Calculated properties

| compound | space group | case | functional | remark | result | observed |
|---|---|---|---|---|---|---|
| BaAg2SiTe3Se | Cmm2 | - | DFT (PBEsol) | - | ΔE_f -0.55 eV/atom | - |
| SnS2 | - | sheet, under an in-plane biaxial strain of -2.4% | r2SCAN meta-GGA | - | wavenumber of the lowest-lying optical phonon at the Brillouin zone centre (negative if imaginary) 201.5 cm⁻¹ | - |
| Ag5F4Br | I4/m | - | r2SCAN meta-GGA | - | median ħω of optical transitions 5.826 eV | - |
| CsErCdTe3 | Cmcm | ε_[001] = +0.75%, uniaxial | DFT (PBEsol) | - | largest Cd–ligand distance in the first coordination shell 2.834 Å; mean strain normal to the load axis -0.169 % | - |
| YCoF5 | C2/c | - | PET-OMat-S (machine-learned potential) | - | B_0 87 GPa | - |
| ZrTeFI | P1 | - | DFT-LDA | doubtful: it includes the strain energy of another functional's geometry | total energy with respect to the R3m configuration with 40% unlike-atom pairs 11.00 meV atom⁻¹ | - |
| FeIrNiAl | Pmmm | - | MS-B86bl | - | atomic volume 12.6 Å³/atom | - |
| Pt7Ni | Fm-3m | ε_[111] = -3%, uniaxial | PBEsol+SOC | - | N(E) within ~0.2 eV of E_F 1.507 states/eV per atom; highest spin magnetic moment among all atomic sites 0.740 μ_B; maximum absolute local orbital moment 0.044 μ_B | - |
| NiAs-type IrSn | - | -1.5% equibiaxial strain in (11-20) | r2SCAN meta-GGA | - | atomic volume 19.2 Å³/atom | unstrained IrSn (P63/mmc): volume = 19.05 Å³/atom (diffraction) |
| La3RuGa | Fmmm | - | PET-MAD-S 1.6 (machine-learned potential) | - | G_VRH 18.88 GPa; VRH Young's modulus 51.14 GPa; Poisson's ratio (Voigt–Reuss–Hill average) 0.354; polycrystalline P-wave velocity 3.337 km/s; polycrystalline shear wave velocity 1.586 km/s; Debye temperature (elastic) 179.3 K | - |
| CaMn2Sb2 | P-3m1 | lattice fixed to that of CaMn2Bi2 | PBEsol+DMFT | - | computed bandgap 0.00 eV | - |
| CH2ClI | Pna21 | -0.5% equibiaxial strain in (001) | r²SCAN+D3(BJ) | - | electron band mass 1.35 m₀ | - |
| Pb4Sn3Te7 | R3m | -1.2% equibiaxial strain in (0001) | DFT (PBEsol) | doubtful: the gap is so narrow that the bands may be crossed or inverted | computed bandgap 0.07 eV | - |
| ordered Ta0.5Nb0.5Pd2 | Cmmm | -2% equibiaxial strain in (001) | r2SCAN meta-GGA | - | N(E) within ~0.2 eV of E_F 0.497 states/eV per atom; half-trace of the in-plane stress tensor (compression negative) -10.04 GPa | - |
| Ti2Ta2SSe7 | P3m1 | - | r²SCAN+D3(BJ) | - | ΔE_f -1.15 eV/atom | - |
| C6F4Br2 | P21/c | - | r²SCAN+D3(BJ) | - | D_calc 2.670 g/cm^3; mean distance to the closest neighbouring atom 1.430 Å; lattice parameter a 7.680 Å; b-axis length 5.860 Å; c 8.700 Å; conventional-cell β 102.1 degrees | - |
| C3H7NO2Te | P212121 | - | HSE06+D3(BJ) | doubtful: it includes the strain energy of another functional's geometry | ΔE_f -0.39 eV/atom | - |
| NiHgC6N6 | Fm-3m | - | DFT (PBEsol) | - | static dielectric constant κ 4.7 | - |
| Pb4Sn3S7 | R3m | - | MS0 | doubtful: it includes the strain energy of another functional's geometry | ΔE_f -0.42 eV/atom | - |
| zeta-phase Ta4C3 | - | - | HSE06 hybrid DFT | - | atomic volume 12.2 Å³/atom | - |
| hexagonal ZrO | P-62m | - | TPSS | - | atomic volume 12.9 Å³/atom | ZrO (Fm-3m): volume = 12.33 Å³/atom (diffraction) |
| Mg5Y3 | I4/mmm | - | DFT (PBEsol) | - | N(E) within ~0.2 eV of E_F 0.822 states/eV per atom | - |
| YbI2 | Pnnm | - | DFT (PBEsol) | - | lowest photon energy hν with α ≥ 10 μm⁻¹ 4.400 eV; optical reflectance for 589 nm light 14.50 %; n at 589 nm 2.230; extinction coefficient at 589 nm 0.000; n at 193 nm 2.076; extinction coefficient at 193 nm 1.756 | - |
| La2Ni3MnSi4 | P-4m2 | on the lattice of La2Ni3MnGe4 | PET-OMat-S (machine-learned potential) | - | B_0 79 GPa | - |
| ZrV2 | P6/mmm | - | HSE06 hybrid DFT | doubtful | average band velocity magnitude at E_F 3.434 10⁵ m/s | - |
| Sc5PdAl4 | P4/mmm | lattice fixed to that of Sc5PdGa4 | DFT (PBEsol) | - | mean distance to the closest neighbouring atom 2.853 Å; average distance from the Al site to the atoms in its nearest-neighbour shell 2.990 Å | - |
| C4H12Br4FeAs | F-43m | +3% shear strain between [001] and [110] | r²SCAN+D3(BJ) | - | hole eff. mass (directional harmonic avg.) 1.166 m₀; highest spin magnetic moment among all atomic sites 3.859 μ_B; strain energy per atom 0.202 meV atom⁻¹; shearing stress 0.141 GPa | - |
| C26H12S8 | P-1 | - | PET-MAD-S 1.6+D3(BJ) (machine-learned potential) | - | ΔE_f 0.09 eV/atom | - |
| In5AlAs4Sb2 | Pmm2 | - | r2SCAN meta-GGA | doubtful: the gap is so narrow that the bands may be crossed or inverted | computed bandgap 0.13 eV | - |
| rhombohedral double perovskite Ba2BiTaO6 | - | - | HSE06@PBE | - | computed direct band gap 3.692 eV | Ba2BiTaO6 (R-3): band gap = 3.2 eV (film, 40 nm, optical absorption) |
| MgV2O6 | C2/m | - | MVS | - | median ħω of optical transitions 6.325 eV | - |
| TaNb3C2N2 | P3m1 | - | DFT-LDA | - | N(E) within ~0.2 eV of E_F 0.514 states/eV per atom | - |